First-principles data

When rhombohedral KNbO3 is calculated with PET-OMAD-S (machine-learned potential), the cell volume per atom is 12.9 Å³/atom. In experiments on KNbO3 (P4mm), the volume is 12.98 Å³/atom (diffraction).

When AuCuZn4 (C2/m, monoclinic) is calculated with PBEsol, the cell volume per atom is 13.8 Å³/atom.

We ran r2SCAN on triple perovskite Ba3CoTa2O9 and found that its cell volume per atom is 13.6 Å³/atom.

We ran HSE06 on CaAg2S2 (P-3m1) (at 20 GPa) and found that its cell volume per atom is 17.1 Å³/atom.

We ran PBEsol on Ca2Ag5Al2 (P4/mmm, tetragonal) and found that its cell volume per atom is 20.2 Å³/atom.

We ran PET-OMat-S+D3(BJ) (machine-learned potential) on Rb2LiAsF6 (Fm-3m, cubic) (-3.6% strain applied along the [001] axis) and found that its cell volume per atom is 14.8 Å³/atom.

When CaPt2GaSn (P4/nmm) is calculated with WC, the cell volume per atom is 20.3 Å³/atom.

When AlIn2Sb3 (Imm2, orthorhombic) (+1% strain applied along the [100] axis) is calculated with r2SCAN, the cell volume per atom is 27.1 Å³/atom.